Calculated properties

[r2SCAN+rVV10 shifted to the HSE06 gap] C9H7NaO7 (P-1): refractive index at long wavelengths = 1.72, electronic permittivity = 2.97, refractive index at 589 nm = 1.77, birefringence at long wavelengths = 0.324, birefringence at 589 nm = 0.370, Abbe number = 23
[r2SCAN+rVV10 shifted to the HSE06 gap] spinel Y2ZnSe4: refractive index at long wavelengths = 2.57, electronic permittivity = 6.59, refractive index at 589 nm = 2.77, onset of direct absorption at 1 per μm = 2.53 eV, calculated onset above band gap = 1.47 eV, onset of direct absorption at 10 per μm = 3.15 eV
[r2SCAN shifted to the HSE06 gap] CaMnSe2 (R-3m): refractive index at long wavelengths = 2.44, electronic permittivity = 5.94, refractive index at 589 nm = 2.57, birefringence at long wavelengths = 0.026, birefringence at 589 nm = 0.035, Abbe number = 14
[r2SCAN+rVV10 shifted to the HSE06 gap] C19H12ClN3O (P-1): refractive index at long wavelengths = 2.00, electronic permittivity = 3.98, refractive index at 589 nm = 2.15, birefringence at long wavelengths = 0.704, birefringence at 589 nm = 0.914, Abbe number = 6.8
[r2SCAN shifted to the HSE06 gap] Sr4Zr3O10 (I4/mmm): refractive index at long wavelengths = 1.94, electronic permittivity = 3.77, refractive index at 589 nm = 1.98, birefringence at long wavelengths = 0.020, birefringence at 589 nm = 0.021, Abbe number = 38
[r2SCAN+U shifted to the HSE06 gap] RbTiP2O7 (P21/c): refractive index at long wavelengths = 1.64, electronic permittivity = 2.67, refractive index at 589 nm = 1.65, birefringence at long wavelengths = 0.050, birefringence at 589 nm = 0.057, Abbe number = 50
[r2SCAN+rVV10 shifted to the HSE06 gap] Cs2RbCd2Br7 (I4/mmm): refractive index at long wavelengths = 1.83, electronic permittivity = 3.36, refractive index at 589 nm = 1.89, birefringence at long wavelengths = 0.005, birefringence at 589 nm = 0.005, Abbe number = 18
[r2SCAN shifted to the HSE06 gap] NaCrNpO6 (C2/c): refractive index at long wavelengths = 2.22, electronic permittivity = 4.95, refractive index at 589 nm = 2.38, birefringence at long wavelengths = 0.451, birefringence at 589 nm = 0.586, onset of direct absorption at 1 per μm = 2.39 eV
[r2SCAN+rVV10 shifted to the HSE06 gap] wurtzite InP (P6_3mc): refractive index at long wavelengths = 2.98, electronic permittivity = 8.89, refractive index at 589 nm = 3.32, birefringence at long wavelengths = 0.032, birefringence at 589 nm = 0.073, onset of direct absorption at 1 per μm = 1.57 eV [expt.: InP (F-43m): electronic permittivity = 9.6 (300 K); InP (phase not stated): refractive index = 3.1 (high-frequency optical limit)]
[r2SCAN+U shifted to the HSE06 gap] BiCo3O8 (C2/m): refractive index at long wavelengths = 2.65, electronic permittivity = 7.00, refractive index at 589 nm = 2.99, birefringence at long wavelengths = 0.069, birefringence at 589 nm = 0.055, onset of direct absorption at 1 per μm = 2.47 eV
[r2SCAN+rVV10 shifted to the HSE06 gap] SrMgSbI (R-3m): refractive index at long wavelengths = 2.47, electronic permittivity = 6.12, refractive index at 589 nm = 2.75, birefringence at long wavelengths = 0.043, birefringence at 589 nm = 0.107, onset of direct absorption at 1 per μm = 2.95 eV
[r2SCAN+rVV10 shifted to the HSE06 gap] K2CuTaSe4 (Fddd): refractive index at long wavelengths = 2.29, electronic permittivity = 5.23, refractive index at 589 nm = 2.46, birefringence at long wavelengths = 0.177, birefringence at 589 nm = 0.236, Abbe number = 8.7
[r2SCAN shifted to the HSE06 gap] GaAmO3 (P6_3/mmc): refractive index at long wavelengths = 2.10, electronic permittivity = 4.41, refractive index at 589 nm = 2.27, birefringence at long wavelengths = 0.114, birefringence at 589 nm = 0.332, onset of direct absorption at 1 per μm = 2.11 eV
[r2SCAN shifted to the HSE06 gap + SOC] Cs3SrPb2F9 (P-3m1): refractive index at long wavelengths = 1.63, electronic permittivity = 2.64, refractive index at 589 nm = 1.65, birefringence at long wavelengths = 0.000, birefringence at 589 nm = 0.000, Abbe number = 31
[r2SCAN shifted to the HSE06 gap] minium (Pb3O4): refractive index at long wavelengths = 2.26, electronic permittivity = 5.12, refractive index at 589 nm = 2.47, birefringence at long wavelengths = 0.008, birefringence at 589 nm = 0.105, onset of direct absorption at 1 per μm = 2.18 eV [expt.: refractive index = 2.42 (at 671 nm, mineralogical index in lithium light), size of the birefringence = 0.01 (tetragonal, at 589 nm)]
[r2SCAN+rVV10 shifted to the HSE06 gap] KZnSbS3 (P21/m): refractive index at long wavelengths = 2.45, electronic permittivity = 5.99, refractive index at 589 nm = 2.66, birefringence at long wavelengths = 0.398, birefringence at 589 nm = 0.562, onset of direct absorption at 1 per μm = 2.73 eV
[r2SCAN shifted to the HSE06 gap] ZnSeO4 (I-4): refractive index at long wavelengths = 1.62, electronic permittivity = 2.61, refractive index at 589 nm = 1.64, birefringence at long wavelengths = 0.028, birefringence at 589 nm = 0.029, Abbe number = 47
[r2SCAN shifted to the HSE06 gap + SOC] Ruddlesden–Popper Cs3Pb2Br7: refractive index at long wavelengths = 2.03, electronic permittivity = 4.14, refractive index at 589 nm = 2.20, birefringence at long wavelengths = 0.078, birefringence at 589 nm = 0.109, onset of direct absorption at 1 per μm = 1.61 eV
[r2SCAN+U shifted to the HSE06 gap] Fe17O18 (P-1): refractive index at long wavelengths = 2.25, electronic permittivity = 5.08, refractive index at 589 nm = 2.09, birefringence at long wavelengths = 0.108, birefringence at 589 nm = 0.890, onset of direct absorption at 1 per μm = 1.94 eV
[r2SCAN+rVV10 shifted to the HSE06 gap] alphaII-VO(PO4): refractive index at long wavelengths = 2.09, electronic permittivity = 4.35, refractive index at 589 nm = 2.17, birefringence at long wavelengths = 0.044, birefringence at 589 nm = 0.014, Abbe number = 16
[r2SCAN shifted to the HSE06 gap] LiMgAlF6 (P321): refractive index at long wavelengths = 1.38, electronic permittivity = 1.91, refractive index at 589 nm = 1.38, birefringence at long wavelengths = 0.006, birefringence at 589 nm = 0.006, Abbe number = 150
[r2SCAN shifted to the HSE06 gap] K3PuO4 (Cmmm): refractive index at long wavelengths = 1.80, electronic permittivity = 3.22, refractive index at 589 nm = 1.83, birefringence at long wavelengths = 0.192, birefringence at 589 nm = 0.206, Abbe number = 32
[r2SCAN+rVV10 shifted to the HSE06 gap] C10H5F3N4S (P-1): refractive index at long wavelengths = 1.93, electronic permittivity = 3.74, refractive index at 589 nm = 2.05, birefringence at long wavelengths = 0.773, birefringence at 589 nm = 0.976, onset of direct absorption at 1 per μm = 3.27 eV
[r2SCAN+rVV10 shifted to the HSE06 gap] C9H16ClCuNO8 (P-1): refractive index at long wavelengths = 1.59, electronic permittivity = 2.54, refractive index at 589 nm = 1.61, birefringence at long wavelengths = 0.124, birefringence at 589 nm = 0.131, Abbe number = 47
[r2SCAN+U shifted to the HSE06 gap] Co2Ta2O7 (C2/m): refractive index at long wavelengths = 1.97, electronic permittivity = 3.86, refractive index at 589 nm = 2.01, birefringence at long wavelengths = 0.052, birefringence at 589 nm = 0.054, Abbe number = 33
[r2SCAN+rVV10 shifted to the HSE06 gap] KCdPuBr6 (P-31c): refractive index at long wavelengths = 1.73, electronic permittivity = 3.00, refractive index at 589 nm = 1.76, birefringence at long wavelengths = 0.028, birefringence at 589 nm = 0.032, Abbe number = 40
[r2SCAN shifted to the HSE06 gap] Ba3As2O6 (P-1): refractive index at long wavelengths = 1.88, electronic permittivity = 3.54, refractive index at 589 nm = 1.92, birefringence at long wavelengths = 0.036, birefringence at 589 nm = 0.041, Abbe number = 32
[r2SCAN+rVV10 shifted to the HSE06 gap] In(SeO3)Cl (Pbca): refractive index at long wavelengths = 1.88, electronic permittivity = 3.55, refractive index at 589 nm = 1.92, birefringence at long wavelengths = 0.159, birefringence at 589 nm = 0.169, Abbe number = 34
[r2SCAN+rVV10 shifted to the HSE06 gap] C5H14AsNO4 (P2_1): refractive index at long wavelengths = 1.58, electronic permittivity = 2.50, refractive index at 589 nm = 1.59, birefringence at long wavelengths = 0.027, birefringence at 589 nm = 0.028, Abbe number = 68
[r2SCAN+rVV10 shifted to the HSE06 gap] CsK2Ag3Sb2 (R-3m): refractive index at long wavelengths = 2.87, electronic permittivity = 8.25, refractive index at 589 nm = 3.80, birefringence at long wavelengths = 0.087, birefringence at 589 nm = 0.193, onset of direct absorption at 1 per μm = 1.62 eV
[r2SCAN+rVV10 shifted to the HSE06 gap] Tl2Ag2ZrSe4 (C2/m): refractive index at long wavelengths = 3.29, electronic permittivity = 10.8, refractive index at 589 nm = 4.35, birefringence at long wavelengths = 0.286, birefringence at 589 nm = 1.244, onset of direct absorption at 1 per μm = 1.12 eV
[r2SCAN shifted to the HSE06 gap] Na4PdIn3O8 (C2/m): refractive index at long wavelengths = 2.03, electronic permittivity = 4.10, refractive index at 589 nm = 2.19, birefringence at long wavelengths = 0.181, birefringence at 589 nm = 0.323, onset of direct absorption at 1 per μm = 2.28 eV